Computed values

crystal & space group & method & remark & volume [Å³ per atom] & expt. \\
\hline
ScPd₂Ga & P6₃/mmc & PET-MAD-S 1.6 (machine-learned potential) & - & 16.9 & ScPd2Ga (Fm-3m): volume 15.97 Å³/atom (diffraction) \\
ZrTiWTe₆ & P312 & DFT-LDA & - & 24.9 & - \\
BaAu₂SnSeS₃ & P1 & PET-OMat-S (machine-learned potential) & - & 28.5 & - \\
BaSrAu₆Ga₄ & P6/mmm & r²SCAN & - & 21.1 & - \\
MgAuO₂ & Cmmm & r²SCAN & - & 12.0 & - \\
LuCuSi & P6₃/mmc & r²SCAN & - & 17.4 & volume 17.33 Å³/atom (diffraction) \\
Co₂B & I4/mcm & GGA-PBEsol & - & 8.4 & volume 8.85 Å³/atom (diffraction) \\
FeMn₂Pd₂Ni₃ & P2/m & GGA-PBEsol & not the ground state & 12.4 & - \\
CsK₂AsO₄ & I-42m & SevenNet-l3i5 (machine-learned potential) & - & 21.3 & - \\
BaZnSn & Cmc2₁ & SevenNet-l3i5 (machine-learned potential) & - & 32.5 & BaZnSn (P63/mmc): volume 31.37 Å³/atom (diffraction) \\
SbNbSe₄ & C2/m & r2SCAN+D3(BJ) & - & 25.8 & - \\
Hf3ZrO8 & I-42m & LAK & - & 11.4 & - \\
HfTa₃WC₅ & I4mm & GGA-PBEsol & - & 11.0 & - \\
Nb₄Co₃ & P6/mmm & SOGGA & - & 14.0 & - \\
ordered Sr₀.₅Ca₀.₅Mg₃ & P4/mmm & r²SCAN & - & 27.1 & - \\
Sc3Co2Si4 & C2/m & MACE-MPA-0 (machine-learned potential) & - & 15.3 & - \\
Ti3MoN4 & C2/m & SOGGA & - & 9.4 & - \\
Pt₇Au₂ & P-31m & EAM (force field) & - & 15.5 & - \\
CoPtCu & I4mm & GGA-PBEsol & - & 12.5 & - \\
ZrTiPd2Cu2Al2 & P-4m2 & PET-MAD-S 1.6 (machine-learned potential) & - & 15.0 & - \\
CsF₂ & I4/mmm & GGA-PBEsol & - & 20.5 & - \\
Ba₃SrCa₂ & P4/mmm & r²SCAN & - & 56.6 & - \\
Hf₂Cu₂SnSiAsP & I2₁2₁2₁ & SevenNet-0 (machine-learned potential) & - & 16.8 & - \\
Fe₂CoNi₂ & R-3m & r²SCAN & - & 11.1 & - \\